DFT results

crystal  space group  case  functional  remark  result  observed
AuAlSe2  No. 122  -  mTASK  -  electron effective mass 0.15 m_0  -
C5H11NO2  No. 14  at 4 GPa  r²SCAN+D3(BJ)-ATM  -  average volume per atom 6.8 A^3/atom  C5H11NO2 (P21/c) at ambient pressure: volume 8.79 Å³/atom (100 K, diffraction)
TiSe2  No. 166  -  r²SCAN+rVV10  -  enthalpy of formation -1.30 eV per atom  -
ZrAu2Al  No. 225  -  PET-OMAD-S (machine-learned potential)  -  bulk modulus B0 137 GPa  -
Ir2HgGa  No. 123  -  r2SCAN  doubtful: two programs disagree under PBEsol  RI at 589 nm 2.853; optical constant k at λ = 193 nm 1.824  -
GaNbO4  No. 12  uniaxial strain ∥ [100]: -0.75%  LDA  doubtful  harmonic average of the effective mass of holes over crystal directions 2.442 m_0  -
Sr2Pd4As3Pb  No. 115  -  LAK  -  average DOS within approximately ±0.2 eV of the Fermi level 0.537 states/eV per atom  -
AgAlP2SeS5  No. 1  -  TASK  doubtful  harmonic average of the effective mass of holes over crystal directions 1.021 m_0  -
Hf4Fe4Cu2Rh2AlIn3  No. 42  biaxially strained by +0.5% in the (001) plane  r2SCAN  -  total magnetic moment per atom 0.19 Bohr magnetons per atom  -
AsSeF  No. 4  -  r²SCAN+D3(BJ)  without LO-TO splitting  highest Γ-point phonon frequency 572 1/cm  -
Mg3Nb2O8  No. 12  uniaxial strain ∥ [100]: -3%  DD-RSH-CAM  -  computed minimum direct band gap 7.776 eV; median photon energy of the optical transitions 11.88 eV  -
C11H7N  No. 4  -  HSE06+D3(BJ)  -  electron effective mass 2.76 m_0  -
NiAlCl6  C2/m  +4.5% biaxial strain in the (100) plane, other dimensions held  LDA  -  average DOS within approximately ±0.4 eV of the Fermi level 0.391 states/eV per atom; spin polarisation near the Fermi level 55.81 %; max. atomic spin moment ms 0.633 μB  -
Mg2Y6N  No. 225  biaxially strained by -2.4% in the (001) plane  r²SCAN+SOC  -  average DOS within approximately ±0.2 eV of the Fermi level 0.859 states/eV per atom; elastic strain energy 10.67 meV/atom; ⟨σ∥⟩ (tension positive) -2.633 GPa  -
Li2TlAsI6  R-3  -  PBEsol  without LO-TO splitting  highest Γ-point phonon frequency 253 1/cm  -
InSeO3Cl  No. 11  -  PBEsol  -  enthalpy of formation -1.10 eV per atom  -
GeSi4C4Sn  I-4  -  PET-OMat-S (machine-learned potential)  -  enthalpy of formation 0.17 eV per atom  -
BeO  No. 136  -  HSE06  -  computed band gap Eg 9.18 eV  BeO (P63mc): band gap 10.6 eV
ScTiPbN  No. 186  -  HSE06  -  average DOS within approximately ±0.4 eV of the Fermi level 0.415 states/eV per atom  -
GeSiO4  No. 43  -  PBEsol  -  harmonic average of the effective mass of holes over crystal directions 2.770 m_0  -
CHP5O3  No. 9  -  TASK  -  electron effective mass 0.80 m_0  -
FeSn4  No. 124  biaxially strained by +1.5% in the (001) plane  N12  -  average DOS within approximately ±0.2 eV of the Fermi level 0.460 states/eV per atom  -
Ti2V2C3  No. 12  biaxially strained by -0.75% in the (001) plane  GFN1-xTB (tight binding)  -  average volume per atom 9.9 A^3/atom  -
EuLiP  No. 194  -  r2SCAN  -  average DOS within approximately ±0.2 eV of the Fermi level 1.156 states/eV per atom; spin polarisation near the Fermi level 100 %; max. atomic spin moment ms 6.533 μB  -